Simulation summary

4H-SiC, (10-10) surface plane, 5.3 Å film, hydrogen-capped by hybrid DFT (HSE06) → computed direct band gap 4.263 eV; vs experiment: bulk SiC (cubic, F-43m): smallest direct gap = 6.0 eV (300 K)
In$_{3}$GaTeSe$_{3}$ (Pm, no. 6) by MVS → computed direct band gap 1.709 eV
MgSnPAs (Cc), (010) surface, 12.7 Å film by hybrid DFT (HSE06) → computed direct band gap 1.895 eV
CaTl$_{2}$Br$_{4}$ (C2/m, no. 12), (1 0 0) surface plane, 6.1 Å film by r2SCAN+SOC → computed direct band gap 3.752 eV
LiBa$_{2}$CuP$_{2}$ (P-6m2, no. 187) by HLE16 → computed direct band gap 1.525 eV
KAsSeO$_{6}$ (P312, no. 149), (11-20) surface plane, 4.8 Å film by HSE12s → computed direct band gap 5.157 eV
In$_{2}$HfSe$_{3}$ (P2$_{1}$/m, no. 11), freestanding sheet, 2 layers by HISS+SOC → computed direct band gap 1.022 eV
BaSn$_{2}$O$_{3}$ (Imma, no. 74), (0 0 1) surface plane, 10.3 Å film by DFT (r2SCAN) → computed direct band gap 1.676 eV
PtS2Cl2 (C2/m), sheet, 3 layers by HSE06+D3 → computed direct band gap 1.390 eV
AlNaFr2Cl6 (Fm-3m, No. 225), (110) slab, 14.6 Å thick layer by sX-LDA → computed direct band gap 4.445 eV
LiLa2NbO6 (P21/c) by hybrid DFT (HSE06) → computed direct band gap 5.232 eV
Sr3AsBi (Pmmn), (100) surface, 9.6 Å film by DFT (LDA) → computed direct band gap 0.422 eV
ordered In$_{0.75}$Ga$_{0.25}$P (I-42m, no. 121), (1 0 0) surface plane, 5.8 Å film by hybrid DFT (HSE06) → computed direct band gap 1.577 eV; vs experiment: In0.75Ga0.25P (P63mc): band gap = 1.6 eV (nanostructure, 10 K, photoluminescence assigned to band-to-band emission)
CdS (R3m, no. 160) by HSEsol → computed direct band gap 1.993 eV; vs experiment: CdS (P63mc): band gap = 2.4 eV (bulk)
AgAlO$_{2}$ (P6$_{3}$/mmc, no. 194), (10-10) surface plane, 10.0 Å film by HISS → computed direct band gap 4.244 eV
Sr$_{2}$ZnSb$_{2}$ (Cmc2$_{1}$, no. 36), (1 0 0) surface plane, 4.6 Å film by hybrid DFT (HSE06) → computed direct band gap 1.623 eV
Ca2MgS3 (P-3m1), (10-10) surface, 10.1 Å film by DFT (r2SCAN) → computed direct band gap 2.276 eV
Sr$_{2}$In$_{2}$O$_{5}$ (C2/m, no. 12) by DFT (r2SCAN) → computed direct band gap 2.506 eV
BaPtTe (P6$_{3}$/mmc, no. 194), (11-20) surface plane, 4.6 Å film by HSE12 → computed direct band gap 0.866 eV
LuMoO$_{4}$Cl (P-1, no. 2), (0 1 0) surface plane, 11.9 Å film by DFT (PBEsol) → computed direct band gap 2.825 eV
Al$_{2}$Ge$_{2}$O$_{7}$ (P2$_{1}$/c, no. 14) by TASK → computed direct band gap 5.549 eV
Ba2CdTeO6 (Fm-3m), (110) surface, 5.9 Å film by HISS+SOC → computed direct band gap 3.242 eV; vs experiment: bulk Ba2CdTeO6 (I4/m): band gap = 3.3 eV (powder, diffuse reflectance)
Hf$_{2}$Ti$_{2}$SnS$_{10}$ (C2/m, no. 12), freestanding sheet, 1 layer by HSE06+D3(BJ) → computed direct band gap 1.686 eV, harmonic average of the effective mass of holes over crystal directions 0.317 mₑ
monoclinic GeO$_{2}$, (0 0 1) surface plane, 4.4 Å film by HISS → computed direct band gap 4.507 eV; vs experiment: bulk GeO2 (rutile, P42/mnm): band gap = 4.68 eV (10 K, optical absorption)